Crystal	Space group	System	Functional	Remark	Result	experimental value
Cu2CdSiSeS3	P1	-	SevenNet-l3i5 (machine-learned potential)	without LO-TO splitting	highest zone-center phonon frequency 452 cm⁻¹	-
L21 NbCo₂Al	-	at 2 GPa	DFT-LDA	-	density of states within about 0.2 eV of the Fermi level 0.717 states/eV per atom; mean Fermi velocity 2.307 10⁵ m/s; spin polarisation near the Fermi level 3.04 %; largest spin moment on one atom 0.815 μB	NbCo2Al (Fm-3m) at ambient pressure: ordered moment 0.67 μB (for Co)